DFT results

cesium cadmium antimonide (CsCdSb) in P63/mmc; HSE06; calculated least direct gap: 0.75 eV
hafnium tin sulfide (HfSnS3) in Pnma; r2SCAN; formation energy: -1.29 eV/atom
La2Yb2Sb3 in I213; PBEsol; mean linear thermal expansion at 300 K in the full quasi-harmonic approximation by PBEsol: 14.9 10⁻⁶/K; share of the other modes' expansion at 300 K that stiffening modes cancel, by PBEsol: 0.0 %
CaAu2Ge2 in P4/nmm; LDA; formation energy: -0.51 eV/atom
TlSeH in P21/m; r2SCAN; magnetic moment: 0.00 μB/atom
LuAg4Zn2 intermetallic in I4/mmm; r2SCAN; volume: 17.7 Å³/atom
potassium gold iodide (KAuI3) in C2/m; an independent-particle absorption spectrum (r²SCAN+rVV10, shifted to HSE06's gap); calculated height of the onset of absorption above the band gap: 0.02 eV
MnNiGe in F-43m; r2SCAN; largest atomic moment: 3.54 μB; magnetisation: 0.91 T; size of the spin polarisation at Fermi level: 11 %; lead of parallel spins over the best other order: 116 meV per magnetic atom
CdZnGeSe4 in I-4; r²SCAN+rVV10 (remark: without LO-TO splitting); highest zone-center phonon: 283 cm-1
NiPdZn2 intermetallic in Pmmm; r2SCAN; plasma energy in r2SCAN: 6.63 eV; resistivity at 300 K of a square wire 8 nm wide in r2SCAN: 11.0 μΩ cm; phonon-limited resistivity at 77 K by Ziman's formula in r2SCAN: 0.75 μΩ cm; rise of the phonon-limited resistivity with temperature at 300 K in r2SCAN: 0.36 % per K; Drude lifetime of the electrons at 300 K in r2SCAN: 25.5 fs; ratio of the highest to the lowest resistivity by direction: 2.20
AgTeSe in P-3m1, wavelength: 633, thickness: 10; PBEsol; mean absorption of a small sphere in water from 700 to 1350 nm: 2.0 μm² per μm³; mean ε2 of the transitions between bands from 800 to 2500 nm: 76.3
Hf5Si3N in P63/mcm; r²SCAN+rVV10; volume: 16.1 Å³/atom
cubic double perovskite Ba2MgOsO6; r2SCAN; width of the clear window above the lowest plasmon: 1.54 eV; width of the hyperbolic range of photon energy: 0.00 eV; chroma C*: 11; lightness L*: 52; redness a*: 0.00; yellowness b*: -11
rubidium sodium yttrium antimonide (Rb2NaYSb2) in P-4m2; r²SCAN+rVV10; magnetic moment: 0.00 μB/atom
InSb2S4I in C2/m; r²SCAN+rVV10; density: 4.87 g/cm³; energy above competing phases: 19 meV/atom; cohesive energy: 3.22 eV/atom
Hf2PdH2 in I4/mmm; PBEsol; coherence length without defects: 66 nm; product of λ and the phonons' mean square energy: 1313 meV²; spread of the superconducting gap over the Fermi surface: 53 %; London penetration depth without defects: 53 nm; logarithmic mean energy of the phonons that couple: 10.3 meV
manganese sesquioxide in R-3, double counting: following, kelvin: 600; PBEsol+DMFT at 600 K, paramagnetic; paramagnet's gap by DMFT: 2.7 eV; paramagnet's largest lasting local moment along one axis by DMFT: 4.8 μB; largest instantaneous local moment along one axis by DMFT: 4.81 μB [expt.: Mn2O3 (ζ, perovskite, P-1): band gap 0.45 eV (direct)]
Rb2TlInBr6 in Fm-3m; r²SCAN+rVV10; magnetic moment: 0.00 μB/atom
KSbBr2Cl2 in P2/c; r²SCAN+rVV10; density: 3.44 g/cm³; energy above competing phases: 20 meV/atom; cohesive energy: 2.86 eV/atom
hafnium palladium arsenide (HfPdAs) in P-62m; r²SCAN with the coupling to phonons; Sommerfeld coefficient γ in r2SCAN: 6.33 mJ/(mol K²)
Ir2Te3 in Pbcn; r2SCAN; magnetic moment: 0.00 μB/atom
rubidium samarium copper selenide (RbSm2CuSe4) in Cmcm; HSE06 (remark: 4f levels left out); calculated least direct gap: 1.80 eV
rubidium lead fluoride in R3c; r²SCAN+rVV10; change of the mean refractive index with pressure: 13.72 10⁻³ per GPa; largest acousto-optic figure of merit for longitudinal sound: 10.1 10⁻¹⁵ s³/kg; largest Brillouin figure n⁷p²/ρv: 151.6 10⁻⁹ m² s/kg
cubic perovskite cesium zinc trifluoride; r²SCAN, of the electrons alone, at long wavelengths; refractive index: 1.625; birefringence: 0.000
Ba3In2O5Cl2 in I4/mmm; r2SCAN; density: 5.79 g/cm³; energy above competing phases: -4 meV/atom; cohesive energy: 4.83 eV/atom
Cs2Nb2Se5S in P21; r²SCAN+rVV10; magnetic moment: 0.00 μB/atom
cesium yttrium zinc telluride (CsY3Zn4Te2) in P-3m1; r2SCAN; formation energy: -0.92 eV/atom
NaInTe2 in I4/mcm; r2SCAN; density: 5.13 g/cm³; energy above competing phases: 7 meV/atom; cohesive energy: 2.75 eV/atom
sodium carbide (NaC8) in R3m; r²SCAN+rVV10; density: 2.01 g/cm³; energy above competing phases: 28 meV/atom; cohesive energy: 6.95 eV/atom; states at Fermi level: 0.27 per eV per atom
technetium aluminum silicide (TcAlSi) in C2/m; r²SCAN+rVV10; volume: 13.3 Å³/atom
alpha-calcium borohydride in Fddd; HSE06; calculated least direct gap: 6.29 eV
barium calcium tungstate in Fm-3m; r2SCAN; calculated least direct gap: 3.32 eV [expt.: Ba2CaWO6 (I4/m): band gap 3.6 eV (powder, diffuse reflectance)]